DFT results

| Formula | Space group | Case | Method | Mean atomic volume [A^3/atom] | experiment |
|---|---|---|---|---|---|
| Ba3V2S8 | R-3m | no spin | PBE | 31.0 | - |
| CsLaHgTe$_{3}$ | Cmcm | - | r²SCAN | 40.6 | - |
| Si$_{2}$(CN$_{2}$)N$_{2}$ | C2 | - | r2SCAN+rVV10 | 12.7 | - |
| LaMgTl | P6$_{3}$mc | - | PBE | 29.1 | LaMgTl (P-62m): volume = 28.07 Å³/atom (diffraction) |
| La2CeO5 | Pnma | - | r²SCAN | 17.2 | - |
| MnSc$_{2}$GaO$_{6}$ | R3m | - | r²SCAN | 11.0 | - |
| Na3AsF6 | C2/m | - | r²SCAN | 14.3 | - |
| HfClF3 | C2/m | - | HSE06 | 18.7 | - |
| FeRuP | Pnma | - | r²SCAN | 13.0 | - |
| LaMn$_{2}$AsF$_{4}$ | I$\bar{4}$m2 | - | r2SCAN+U | 18.4 | - |
| Ca4OF6 | P42/nmc | - | r²SCAN | 14.4 | - |
| BeGaBS$_{4}$ | I$\bar{4}$ | - | HSEsol | 15.9 | - |
| KHSeO$_{3}$ | P$\bar{1}$ | - | r2SCAN+rVV10 | 13.7 | - |
| BaGaSiH | P3m1 | - | PBE | 21.0 | volume = 21.11 Å³/atom (diffraction) |
| LaIr2Si2 | I4/mmm | - | r²SCAN | 17.7 | volume = 17.18 Å³/atom (diffraction) |
| Cs$_{2}$CrO$_{3}$ | Cmce | - | r2SCAN+U | 21.7 | - |
| Li$_{7}$Mg$_{4}$Bi$_{5}$ | I$\bar{4}$ | - | r²SCAN | 24.3 | - |
| V$_{3}$Pd$_{2}$H$_{3}$ | I4/mmm | - | PBE | 9.7 | - |
| Ag$_{2}$ZrTe$_{3}$ | C2/m | - | r2SCAN+rVV10 | 27.8 | - |
| MnO(OH) | C2/c | - | r2SCAN+U | 9.9 | MnO(OH) (Pnma): volume = 8.72 Å³/atom (diffraction) |
| AgF2 | C2 | - | r²SCAN | 14.3 | AgF2 (Pbca): volume = 13.80 Å³/atom (diffraction) |
| TlFeS$_{2}$ | C2/m | - | r²SCAN | 24.5 | volume = 23.69 Å³/atom (diffraction) |
| La$_{3}$SbSe$_{3}$ | R3c | - | PBEsol | 26.9 | - |
| GaTcI$_{3}$Cl$_{4}$ | P2$_{1}$/m | - | r2SCAN+rVV10 | 30.3 | - |